Calculated properties

Compound & Space group & System & Theory & Remark & Result & measured \\
\hline
V5SiBi2 & I4/mcm & - & PBE & - & lattice constant a 10.29 Å; lattice constant c 4.931 Å & - \\
W$_3$PtS$_5$Se$_3$ & P3m1 & - & GFN1-xTB (tight binding) & - & density of states within about 0.4 eV of the Fermi level 0.338 states/eV per atom & - \\
GaB4N3P2 & R3m & - & PBEsol & - & formation energy -0.41 eV/atom & - \\
Mg2ZrSnO6 & Fm-3m & - & PBEsol & doubtful & hole mass (harmonic mean over directions) 1.499 m_e & - \\
W$_4$SeTe$_7$ & Pm & under +1.12% shear between [001] and [010] & PBE+D3(BJ) & - & theoretical band gap 0.00 eV & - \\
rock-salt lead monotelluride & - & - & MS2 & - & shear modulus (Hill average) 27.49 GPa; Young's modulus (Hill average) 68.48 GPa; elastic constant C11 126.8 GPa; elastic constant C12 3.94 GPa; elastic constant C44 14.94 GPa & shear modulus = 22 GPa (cubic, polycrystal, 293 K, isotropic average from single-crystal data), Young's modulus = 56 GPa (cubic, polycrystal, 293 K, isotropic average from single-crystal data), C11 = 108 GPa (NaCl structure, single crystal, 298 K, ultrasonic), C12 = 7 GPa (single crystal, 300 K), C44 = 13 GPa (rock salt, 300 K) \\
MoZrN$_2$ & P$\bar{6}$m2 & cell parameters taken from HfZrN$_2$ & LDA & - & density of states within about 0.2 eV of the Fermi level 0.674 states/eV per atom & - \\
CaF2-type nickel disilicide & - & under +5.4% shear between [001] and [110] & r2SCAN & - & density of states within about 0.2 eV of the Fermi level 0.283 states/eV per atom; mean Fermi velocity 6.362 10⁵ m/s; energy relative to the unstrained cell 11.52 meV/atom; shear stress 4.967 GPa & - \\
LiNbO$_2$S & Cc & - & PBE & - & mean electron effective mass 0.59 m_e & - \\
NaBaZrBiO6 & P4/nmm & -0.5% uniaxial strain along [110] & PBE & - & theoretical band gap 1.26 eV & - \\
Mg$_2$HgPAs & P3m1 & - & PET-OMAD-S (machine-learned potential) & - & bulk modulus 60 GPa & - \\
Li$_6$MgO$_4$ & P6$_3$mc & - & PBEsol & - & theoretical band gap 4.25 eV & - \\
V$_2$SeS & Pmmn & +0.8% (010) biaxial strain & PBEsol & - & density of states within about 0.2 eV of the Fermi level 0.871 states/eV per atom; energy relative to the unstrained cell 1.161 meV/atom; mean in-plane stress, positive in tension 1.646 GPa & - \\
TlGaSeTe & Fmmm & - & r2SCAN & - & theoretical band gap 0.79 eV & - \\
Cd$_2$PF & R$\bar{3}$m & external pressure of 10 GPa & LDA & doubtful & density of states within about 0.2 eV of the Fermi level 0.041 states/eV per atom & - \\
Mg$_2$CdZn$_3$O$_6$ & R3 & +2.4% [0001] uniaxial strain & PBEsol & - & lowest optical phonon at the zone centre (negative if imaginary) 80.52 cm⁻¹ & - \\
digallium trisulfide (Ga$_2$S$_3$) & R$\bar{3}$c & +3.6% (0001) biaxial strain & PBEsol & - & lowest optical phonon at the zone centre (negative if imaginary) 80.46 cm⁻¹ & - \\
Fe3Co3Cd2C2 & P4mm & - & PBEsol & - & density of states within about 0.2 eV of the Fermi level 0.848 states/eV per atom; spin polarisation near the Fermi level -61.55 %; largest spin moment on one atom 1.567 μB & - \\
Ba$_2$SrO$_3$ & P$\bar{3}$m1 & - & PBE & - & lattice constant a 3.871 Å; lattice constant c 9.515 Å; density 5.518 g/cm³; mean distance to the nearest neighbour 2.723 Å; shortest distance from O to its first shell of neighbours 2.668 Å; longest distance from O to its first shell of neighbours 2.778 Å & - \\
Zr$_4$Hf$_3$N$_7$ & C2/m & +1% (001) biaxial strain & MACE-MPA-0 (machine-learned potential) & - & energy relative to the unstrained cell 3.139 meV/atom; mean in-plane stress, positive in tension 4.163 GPa & - \\
Cs2Pb2Cl3Br3 & P-4m2 & +2% biaxial strain in the (001) plane & PET-MAD-S 1.6 (machine-learned potential) & - & volume 40.6 Å³/atom & - \\
zinc-blende BeSe & F-43m & - & revPBE+D3(BJ) & - & volume 16.4 Å³/atom & - \\
SnSb$_2$Te$_4$ & - & free-standing 2D crystal & LDA & - & ionization energy 4.91 eV & - \\
Zn$_2$RuPt & P4/mmm & external pressure of 2 GPa & PW91 & - & density of states within about 0.2 eV of the Fermi level 0.842 states/eV per atom & - \\
ZrPtS$_2$Se$_2$ & P3m1 & under +1.5% shear between [0001] and [1$\bar{1}$00] & HSE06 & - & theoretical band gap 0.51 eV & - \\
GeFe2O4 & Fd-3m & at 12 GPa & r2SCAN & - & volume 9.9 Å³/atom & GeFe2O4 (Fd-3m) at ambient pressure: volume = 10.63 Å³/atom (diffraction) \\
GaAl$_2$AsSb$_2$ & Pm & under +2.25% shear between [010] and [100] & PBEsol & - & theoretical band gap 0.31 eV & - \\
Mg$_5$S$_3$Se$_2$ & R3m & - & PBEsol+D3 & - & mean electron effective mass 0.22 m_e & - \\
TiPtSi & F$\bar{4}$3m & - & GW (G0W0 from PBEsol) & - & theoretical smallest direct gap 2.356 eV & - \\
SnHgSeTe & Pmm2 & - & PBE+D3(BJ) & - & volume 27.6 Å³/atom & - \\
Y$_2$TlAs$_3$ & P$\bar{6}$m2 & - & PET-MAD-S 1.6 (machine-learned potential) & - & lowest optical phonon at the zone centre (negative if imaginary) 49.01 cm⁻¹ & - \\
defect chalcopyrite mercury gallium sulfide & - & under uniaxial strain of +2% in the [001] direction, other dimensions fixed & PBEsol & - & mean distance to the nearest neighbour 2.330 Å; shortest distance from Ga to its first shell of neighbours 2.293 Å; longest distance from Ga to its first shell of neighbours 2.295 Å & - \\